{"formula": "WMoSe4", "sg": "P-6m2, no. 187", "xc": "DFT (LDA)", "calculated band gap Eg [eV]": 0.73, "experiment": "Mo0.5W0.5Se2 (monolayer, P63/mmc): optical gap = 1.65 eV (monolayer, 12 K, photoluminescence)"}